First-principles data

HSE06+D3(BJ) gives AlH$_{3}$ (Immm) a calculated E$_{g}$^dir of 3.438 eV. As measured, AlH3 (R-3c) has an optical gap of 3.72 eV (powder, UV-vis diffuse reflectance absorption edge).

DD-r2SCANH gives AlBN$_{2}$ (Pc) a calculated E$_{g}$^dir of 5.232 eV.

PET-OMat-S (machine-learned potential) gives Al$_{7}$Ru$_{2}$ (P-31m) a lowest optical phonon frequency at Γ (imaginary shown as negative) of 134.2 1/cm.

r²SCAN predicts that SnCu$_{2}$Au$_{2}$Sb (I4mm) (-2% equibiaxial strain in (001)) has an atomic volume of 18.2 Å³ per atom.

HSE06 predicts that Cd5S2Se2Te (I-4m2) has a conduction-band effective mass of 0.12 m0.

PBEsol predicts that ordered Sc$_{0.5}$Ga$_{0.5}$N (P2/m) (+2.4% equibiaxial strain in (100)) has a strain energy of 14.96 meV atom⁻¹ and an average in-plane stress (σ$_{xx}$ + σ$_{yy}$)/2 (tensile > 0) of 9.145 GPa.

TPSS predicts that GaZnHf$_{4}$C$_{2}$ (P-6m2) has a ΔH$_{f}$ of -0.74 eV atom⁻¹.

HSE06 gives PbGa$_{2}$Mg$_{4}$Ba (P4/mmm) a calculated energy band gap of 0.00 eV.

r²SCAN predicts that Cs2AuAlH6 (Cm) (on the lattice of Cs2AuGaH6) has a lowest optical phonon frequency at Γ (imaginary shown as negative) of 35.75 1/cm.

r²SCAN gives MoTaCN (R3m) (using the TaNbCN cell parameters) a density of states N(E) averaged over approximately E$_{F}$ ± 0.2 eV of 0.365 states/eV per atom, an average band velocity magnitude at E$_{F}$ of 5.544 10⁵ m/s, a Drude ħω_p (rms average over x, y and z) of 5.451 eV, an ab-plane unscreened plasma frequency of 6.446 eV, a ħω_p,c of 2.460 eV and a mean ρ$_{0}$ × λ over crystal directions of 10.16 10⁻¹⁶ Ω m².

HSE06 predicts that Al$_{3}$Ga$_{2}$Zr (P-4m2) has a lowest optical phonon frequency at Γ (imaginary shown as negative) of 86.64 1/cm.

GFN1-xTB (tight binding) predicts that rhombohedral WS$_{2}$ (+3.6% shear, axes [11-20] and [1-100]) has a lowest optical phonon frequency at Γ (imaginary shown as negative) of 304.9 1/cm.

r²SCAN predicts that Ni$_{5}$PTe$_{2}$ (I4/mmm) (remark: doubtful: it includes the strain energy of another functional's geometry) has a ΔH$_{f}$ of -0.26 eV atom⁻¹.

r²SCAN gives ordered Ge$_{0.25}$Si$_{0.75}$ (P-4m2) (at 0.5 GPa) a unit-cell parameter a of 3.877 angstrom, a c of 5.476 angstrom, a volumetric mass density of 3.165 g/cm3, an average distance from each atom to its closest neighbor of 2.365 angstrom, a minimum distance from Ge to its nearest neighbors of 2.389 angstrom and a longest Ge–neighbour distance in the first coordination sphere of 2.389 angstrom.

SevenNet-l3i5 (machine-learned potential) gives BiBaLi (P4/nmm) a c$_{44}$ of 12.18 GPa, an isotropic Poisson ratio (VRH) of 0.332, a polycrystalline P-wave velocity of 2.689 km/s, a S-wave velocity of the polycrystalline material of 1.349 km/s and a Debye temperature from elastic constants of 139.5 K.

PET-OMAD-S (machine-learned potential) gives Ti3MoSi2 (Cmmm) (remark: without LO-TO splitting) a highest-frequency Γ mode without LO–TO splitting of 380 1/cm.